{"formula": "Sc3Zn2In3", "sg": "P-62m", "xc": "r²SCAN", "resistivity × MFP, worst axis [×10⁻¹⁶ Ω m²]": 20.5}
{"formula": "monoclinic lithium platinate", "sg": "C2/m", "xc": "HSE06", "theoretical band-gap energy [eV]": 3.74, "measured": "band gap = 2.3 eV (UV-visible reflectance)"}
{"formula": "tetragonal neodymium iron silicide (NdFeSi)", "sg": "P4/nmm", "xc": "r²SCAN", "remark": "4f levels left out", "theoretical band-gap energy [eV]": 0.00}
{"formula": "monoclinic BiSe3Si2Y6", "sg": "C2/m", "xc": "r²SCAN+rVV10", "color coordinate L*": 65, "colour parameter a*": 3, "colour coordinate b*": 0.00, "chroma (C*_ab)": 3}
{"formula": "orthorhombic Sr-Cu-Au-Al compound Sr2CuAuAl4", "sg": "Amm2", "xc": "r²SCAN", "reflectance (λ = 450 nm) [%]": 50, "reflectance (λ = 550 nm) [%]": 50, "reflectance (λ = 633 nm) [%]": 49, "reflectance (λ = 650 nm) [%]": 48}
{"formula": "Sr2YWO6", "sg": "P21/c", "xc": "r²SCAN+U", "m_e* [m0]": 1.00}
{"formula": "NiAs-type manganese antimonide", "xc": "r²SCAN", "shear elastic modulus [GPa]": 34.6, "Young's modulus E [GPa]": 85.8, "Poisson's ratio σ": 0.24, "mass density [g/cm³]": 6.79, "bulk modulus B [GPa]": 53.7, "A^U": 0.52, "measured": "density = 6.9 g/cm³ (hexagonal, 298 K)"}
{"formula": "orthorhombic La-Mg-Co compound LaMg4Co", "sg": "Pmma", "xc": "r²SCAN", "compression modulus [GPa]": 43}
{"formula": "monoclinic Ba-Cu-Zn compound Ba2Cu4Zn5", "sg": "C2/m", "xc": "r²SCAN", "spectral width of the indefinite-permittivity range [eV]": 0.00, "interband ε_2 averaged over 800–2500 nm": 50}
{"formula": "ThCr2Si2-type Co2Si2Sr", "xc": "r²SCAN", "volume [Å³/atom]": 16.5}
{"formula": "rhombohedral Y-Cu-Al compound Y2Cu15Al2", "sg": "R-3m", "xc": "r²SCAN", "partial DOS of Y 4d states at E_F per eV and Y atom": 1.10, "partial DOS of Cu 3d states at E_F per eV and Cu atom": 0.14, "partial DOS of Al 3p states at E_F per eV and Al atom": 0.73}
{"formula": "monoclinic manganese fluoride (Mn3F8)", "sg": "Cc", "xc": "r²SCAN+U+rVV10", "average net Bader charge per Mn atom [e]": 1.91, "average net Bader charge per F atom [e]": -0.72}
{"formula": "bcc iron", "sg": "Im-3m", "xc": "r²SCAN + SOC", "spin magnetisation [T]": 2.64, "measured": "saturation magnetisation = 2.15 T (purified)"}
{"formula": "Ti2Pd8Ge", "sg": "Immm", "xc": "r²SCAN", "interband ε_2 averaged over 800–2500 nm": 35}
{"formula": "tetragonal AlCa2FO3", "sg": "P4/nmm", "xc": "r²SCAN shifted to the HSE06 gap", "ordinary index n_o at 589 nm (E ⊥ c)": 1.73, "refractive index along the c axis at 589 nm": 1.76}
{"formula": "MgZn2Al3", "sg": "Immm", "xc": "r²SCAN", "number of electrons in occupied 3d states per Zn atom": 9.9, "barycentre of the filled part of the Zn 3d band referenced to the Fermi energy [eV]": -8.06, "number of electrons in occupied 3p states per Al atom": 2.7, "barycentre of the filled part of the Al 3p band referenced to the Fermi energy [eV]": -3.80}
{"formula": "tetragonal yttrium osmium rhodium silicide (YOsRhSi2)", "sg": "I-4m2", "xc": "r²SCAN", "nearest-neighbour Os–Si distance [angstrom]": 2.38, "nearest-neighbour Rh–Si distance [angstrom]": 2.38, "nearest-neighbour Y–Si distance [angstrom]": 3.16}
{"formula": "rhombohedral lithium protactinium bromide (Li3PaBr8)", "sg": "R-3m", "xc": "r²SCAN+rVV10", "theoretical minimum direct band gap [eV]": 1.44, "theoretical energy gap including spin-orbit interaction [eV]": 1.24}
{"formula": "hexagonal calcium lanthanum nickel antimonide (CaLaNi2Sb2)", "sg": "P63/mmc", "xc": "r²SCAN", "partial DOS of Ca 3d states at E_F per eV and Ca atom": 0.18, "partial DOS of La 5d states at E_F per eV and La atom": 0.30, "partial DOS of La 4f states at E_F per eV and La atom": 0.057, "partial DOS of Ni 3d states at E_F per eV and Ni atom": 0.65, "partial DOS of Sb 5s states at E_F per eV and Sb atom": 0.011, "partial DOS of Sb 5p states at E_F per eV and Sb atom": 0.34}
{"formula": "La2Al3Sn3", "sg": "Pmmm", "xc": "r²SCAN", "number of electrons in occupied 5d states per La atom": 2.6, "barycentre of the filled part of the La 5d band referenced to the Fermi energy [eV]": -2.50, "number of electrons in occupied 4f states per La atom": 0.2, "barycentre of the filled part of the La 4f band referenced to the Fermi energy [eV]": -1.14, "number of electrons in occupied 3p states per Al atom": 1.8, "barycentre of the filled part of the Al 3p band referenced to the Fermi energy [eV]": -2.95}
{"formula": "Pt4Cu7", "sg": "P1", "xc": "r²SCAN", "partial DOS of Pt 5d states at E_F per eV and Pt atom": 0.58, "partial DOS of Cu 3d states at E_F per eV and Cu atom": 0.13}
{"formula": "Y4PSe3", "sg": "I4/mmm", "xc": "r²SCAN", "volume [Å³/atom]": 23.7}
{"formula": "tetragonal Sc-Zr-Ru compound ScZr2Ru", "sg": "P4mm", "xc": "r²SCAN", "theoretical band-gap energy [eV]": 0.00}
{"formula": "C30H18N6", "sg": "P-1", "xc": "r²SCAN+rVV10", "average net Bader charge per C atom [e]": 0.20, "average net Bader charge per H atom [e]": 0.08, "average net Bader charge per N atom [e]": -1.26}